Simulation summary

According to GGA-PBEsol, Ga3As2Sb [I-4m2, #119] has a mean atomic volume of 24.6 Å3/atom.

At the PET-OMat-S (machine-learned potential) level, Cd3MgS2Se2 [Cm, #8] shows a mean atomic volume of 27.2 Å3/atom.

According to GGA-PBE, CdLi6Cl8 [Fm-3m, #225] has a mean atomic volume of 19.0 Å3/atom.

According to PET-MAD-S 1.6 (machine-learned potential), InAlScYN4 [Pmm2, #25] has a mean atomic volume of 11.9 Å3/atom.

At the PBE+D3(BJ)+SOC level, In7AlTe2Se3S3 [P3m1, #156] shows a mean atomic volume of 28.7 Å3/atom.

At the GGA-PBEsol level, Al2InP2As [P3m1, #156] shows a mean atomic volume of 22.9 Å3/atom.

According to GFN1-xTB (tight binding), Si3Ge [P-4m2, #115] has a mean atomic volume of 22.6 Å3/atom.

According to GGA-PBEsol, Al3GaAs4 [P-43m] has a mean atomic volume of 23.0 Å3/atom.

According to Stillinger-Weber (force field), Zn8Cd2Te5SSe4 [Pm, #6] has a mean atomic volume of 26.2 Å3/atom.

According to GGA-PBEsol, TaNbV2O10 [Pm] (remark: doubtful: it relaxed to a cell whose proportions differ from the given one's by over 8%) has a mean atomic volume of 15.6 Å3/atom.

At the DFT-LDA level, BN [P-6m2, #187] shows a mean atomic volume of 8.6 Å3/atom. In the lab, BN (F-43m) shows a volume of 5.91 Å³/atom (diffraction).

At the DFT-LDA level, Zn2Cd4Te5S [P1, #1] shows a mean atomic volume of 29.5 Å3/atom.

According to vdW-DF2, V2N [I41/amd, #141] has a mean atomic volume of 11.1 Å3/atom.

According to PET-MAD-S 1.6 (machine-learned potential), rocksalt SnSe has a mean atomic volume of 27.4 Å3/atom. When it is measured, the volume is 27.27 Å³/atom (diffraction).

At the DFT-LDA level, Ga2BeO4 [P21/m, #11] shows a mean atomic volume of 11.0 Å3/atom.

According to PET-MAD-S 1.6 (machine-learned potential), Ga3InAl2As4N2 [Cm, #8] has a mean atomic volume of 18.9 Å3/atom.

According to rev-vdW-DF2, Al2GaAs3 [I-4m2, #119] has a mean atomic volume of 23.6 Å3/atom.

At the GGA-PBEsol level, SnTl2Cl6 [Fm-3m, #225] shows a mean atomic volume of 26.7 Å3/atom. In experiments on it, the volume is 27.53 Å³/atom (diffraction).

According to GGA-PBEsol, TiNbSi4 [F222] has a mean atomic volume of 14.1 Å3/atom.

According to GGA-PBEsol, Si2GeSn [Cm] has a mean atomic volume of 23.8 Å3/atom.

According to DFT-LDA, paraelectric TaLiO3 has a mean atomic volume of 10.3 Å3/atom. In the lab, TaLiO3 (R3c) shows a volume of 10.57 Å³/atom (293 K, diffraction).

At the PET-MAD-S 1.6 (machine-learned potential) level, B3 BeTe shows a mean atomic volume of 22.6 Å3/atom.

According to GGA-PBEsol, Nb3Ta [Fm-3m, #225] has a mean atomic volume of 17.5 Å3/atom.

At the GGA-PBEsol level, Sn2GeSi5 [Amm2] shows a mean atomic volume of 23.6 Å3/atom.

According to GGA-PBEsol, SnCdZnO4 [Pmc21, #26] has a mean atomic volume of 11.9 Å3/atom.

At the GGA-PBE level, Mo2NbTaO8 [P-1, #2] shows a mean atomic volume of 10.9 Å3/atom.

At the GGA-PBE level, HgCd2MgSe4 [Pmm2, #25] shows a mean atomic volume of 29.3 Å3/atom.

According to PET-MAD-S 1.6+D3(BJ) (machine-learned potential), PtS2 [P-3m1, #164] (remark: doubtful: it relaxed to a cell whose proportions differ from the given one's by over 8%) has a mean atomic volume of 18.5 Å3/atom. Experiment gives PtS2 (P-3m1) a volume of 18.26 Å³/atom (diffraction).

According to GGA-PBEsol, Ge has a mean atomic volume of 22.9 Å3/atom. When Ge (Fd-3m) is measured, the volume is 22.63 Å³/atom (298 K, diffraction).

According to GGA-PBE, CuAl2 [P-3m1, #164] has a mean atomic volume of 14.8 Å3/atom. In the lab, CuAl2 (I4/mcm) shows a volume of 14.96 Å³/atom (diffraction).

According to PET-MAD-S 1.6 (machine-learned potential), AlBP2 [C2/m, #12] has a mean atomic volume of 15.6 Å3/atom.

According to GGA-PBE, ScLiS2 [R-3m, #166] has a mean atomic volume of 18.0 Å3/atom.